First-principles data

We ran LAK on TaWMo4 (Cmme, orthorhombic) ((2+2) SL) and found that its density of states N(E) averaged over approximately EF ± 0.4 eV is 0.489 states/eV per atom. We ran PBEsol on MnAs (Pnma, orthorhombic) and found that its cell volume per atom is 13.6 Å3/atom. When K2TeCl6 (Fm-3m) is calculated with LDA, the cell volume per atom is 25.7 Å3/atom. As measured, it has a volume of 28.96 Å³/atom (diffraction). When cubic SrTiO3 (Pm-3m) is calculated with PBE (remark: doubtful), the harmonic mean of the directional hole effective masses is 1.156 m_0. We ran HSE06 on Li2Mg2BiAs (P4mm, tetragonal) ((1+1) SL) and found that its theoretical bandgap energy is 0.00 eV. When beta-Mg3As2 (P-3m1) is calculated with PBEsol, the cell volume per atom is 21.0 Å3/atom. When Mg3As2 (Pn-3m) is measured, the volume is 22.70 Å³/atom (diffraction). When a sheet of ZrS2 (two layers, parallel, S over a deeper S) is calculated with PBE+D3(BJ), the EA is 5.37 eV. When TiNbC (P3m1, trigonal) is calculated with RPBE (remark: doubtful: it includes the strain energy of another functional's geometry), the ΔHf is -0.59 eV/atom.